Calculated properties

| Formula | Space group | System | Method | Remark | Result | measured |
|---|---|---|---|---|---|---|
| As2 Sb2 Ti1 Zr3 | P-6m2 | P3m1 ordered phase, 15% dissimilar pairs | DFT-r2SCAN | doubtful: a label or description may not fit the structure that was computed | heat of formation -1.07 eV/atom | - |
| In1 Mg2 Ru1 | P6₃/mmc | - | TM | - | N(E) within ~0.2 eV of E_F 0.522 states/eV per atom | - |
| Ge2 Ir1 Y1 | Cmcm | at a pressure of 6 GPa | HSEsol | - | N(E) within ~0.2 eV of E_F 0.331 states/eV per atom | - |
| Hf3 P4 Ta1 | P3m1 | - | DFT-r2SCAN | - | mean atomic volume 17.4 A^3/atom | - |
| Ca1 Cu2 Te2 | P-3m1 | - | DFT-HSE06 | - | mean atomic volume 24.3 A^3/atom | - |
| Ge2 Ni4 Si2 Zr3 | Immm | +1% equibiaxial strain in (010) | DFT-r2SCAN | - | N(E) within ~0.4 eV of E_F 0.383 states/eV per atom; E(ε) − E(0) 3.114 meV per atom; ⟨σ_∥⟩ (tension positive) 3.272 GPa | - |
| Mg4IrCu3 | P4/mmm | - | DFT-HSE06 | - | N(E) within ~0.2 eV of E_F 0.306 states/eV per atom | - |
| Fe5 Ge1 | P4/mmm | - | PET-OMat-S (machine-learned potential) | - | elastic stiffness coefficient c44 80.57 GPa; Poisson's ratio (Voigt–Reuss–Hill average) 0.304; aggregate compressional wave velocity V_P 5.099 km/s; speed of sound (shear waves, polycrystal) 2.707 km/s; Debye temperature from elastic constants 395.1 K | - |
| Al1 Cu2 O8 Sc3 | R-3m | - | SevenNet-l3i5 (machine-learned potential) | - | elastic stiffness coefficient c44 34.57 GPa; Poisson's ratio (Voigt–Reuss–Hill average) 0.348; aggregate compressional wave velocity V_P 6.574 km/s; speed of sound (shear waves, polycrystal) 3.176 km/s; Debye temperature from elastic constants 470.4 K | - |
| tetragonal Heusler Rh₂CoSb | - | - | WC | - | N(E) within ~0.2 eV of E_F 0.526 states/eV per atom; ⟨v_F⟩ 3.934 10⁵ m/s; spin polarisation of the electronic states near the Fermi level -18.39 %; largest single-site spin moment (m_max) 1.570 μB; magnetocrystalline anisotropy K per atom (K > 0 for an easy axis) 0.139 meV per atom; magneto-crystalline anisotropy energy (MAE) per volume (positive values favour an easy axis) 1.552 MJ/m³ | ordered moment = 2.24 μB (tetragonal D022 Heusler, single crystal, for Co, 10 K, single-crystal neutron diffraction) |
| Mg2HfZrN4 | P2/m | -2% biaxial strain in the (001) plane | DFT-HSE06 | - | CBM effective mass 0.34 m₀ | - |
| Si2 Te3 | P1 | - | DFT-HSE06 | - | calculated E_gap 0.00 eV | Si2 Te3 (hexagonal, P-31c): band gap = 1.89 eV |
| Cr2Se2ClI | Pmm2 | +1% biaxial strain in the (001) plane | GW (G0W0@r²SCAN) | - | calculated E_gap 1.51 eV | - |
| C₂₈H₂₂O₂S₄ | P2₁/c | - | HLE17 | - | CBM effective mass 3.92 m₀ | - |
| Ge2 S3 Sn4 Te3 | P2/m | at a pressure of 3 GPa | PET-MAD-S 1.6 (machine-learned potential) | - | mean atomic volume 25.8 A^3/atom | - |
| F1 Mn1 N1 | Pmn2₁ | at a pressure of 8 GPa | DFT (LDA) | - | N(E) within ~0.2 eV of E_F 0.482 states/eV per atom; largest single-site spin moment (m_max) 1.733 μB | - |
| Cr5 Ta4 V1 | P4/mmm | - | DFT-PBEsol | - | mean atomic volume 13.9 A^3/atom | - |
| Pb7 S1 Se4 Te2 | R-3m | - | DFT-HSE06 | - | calculated direct gap E_g,dir 0.919 eV | - |
| O2 Sb2 Te1 | I4/mmm | - | SevenNet-0 (machine-learned potential) | - | heat of formation -0.76 eV/atom | - |
| Cu2 Ni3 Sn2 | C2/m | - | DFT-r2SCAN | - | length of lattice vector a 11.39 angstrom; unit cell dimension b 4.027 angstrom; length of lattice vector c 4.889 angstrom; volumetric mass density 8.175 g/cm³; avg. NN distance r_NN 2.440 angstrom; interaxial angle β in the conventional cell 101.6 ° | - |
| Ge1 N8 Si4 Sn1 | Pm | -0.5% uniaxial deformation along [100] | DFT-r2SCAN | - | hole eff. mass (directional harmonic avg.) 1.407 m₀ | - |
| MgTaIr2 | P4/mmm | - | WC | - | N(E) within ~0.2 eV of E_F 0.693 states/eV per atom; ⟨v_F⟩ 4.181 10⁵ m/s | - |
| Hf1 Nb1 Pt1 S6 | P3m1 | under uniaxial strain of +2% in the [11-20] direction, other dimensions fixed | rev-vdW-DF2 | - | N(E) within ~0.2 eV of E_F 0.294 states/eV per atom; E(ε) − E(0) 3.590 meV per atom; uniaxial tensile stress (negative in compression) 3.016 GPa | - |
| Ge2 Nb1 Sc2 Ti1 | P-4m2 | -3% equibiaxial strain in (001) | OFR2 | - | calculated E_gap 0.00 eV | - |